face-centered cubic Pm was studied in DFT (LDA), where its volume equals 30.7 Å³/atom.
CdSr3F8 (C2/m) was studied in DFT-PBEsol, where its volume equals 15.2 Å³/atom.
TaGe2 (P6222) (+2.25% biaxial strain in the (0001) plane) was studied in PW91, where its volume equals 17.2 Å³/atom. In the lab, unstrained TaGe2 (P6222) shows a volume of 15.79 Å³/atom (diffraction).
Within DFT-PBEsol, CoCu4 (P-1) is found to have a volume of 11.1 Å³/atom.
Within DFT-PBE, filled skutterudite LaFe4As12 is found to have a volume of 17.2 Å³/atom.
Within PBE+U, CaMnInF7 (C2/c) is found to have a volume of 15.4 Å³/atom.
1T-PtSe2 (-1.5% biaxial strain in the (0001) plane) was studied in PBE+D3(BJ), where its volume equals 19.6 Å³/atom. Measurements on unstrained PtSe2 (P-3m1) find a volume of 20.18 Å³/atom (diffraction).
Within GFN1-xTB (tight binding), Sn3Ge4Si3 (Cm) is found to have a volume of 25.4 Å³/atom.
Cu2GaAlO4 (P-3m1) (+2.4% biaxial strain in the (10-10) plane) was studied in DFT-PBEsol, where its volume equals 10.7 Å³/atom.
Within DFT-r2SCAN, SnSiC2 (P63mc) is found to have a volume of 13.2 Å³/atom.
Within DFT-PBEsol, CsAgO (I4/mmm) (started as I-4m2) is found to have a volume of 26.3 Å³/atom. Measurements on it find a volume of 26.96 Å³/atom (diffraction).
B11 ZrAg was studied in DFT-r2SCAN, where its volume equals 20.0 Å³/atom. Experiment gives ZrAg (P4/nmm) a volume of 19.85 Å³/atom (diffraction).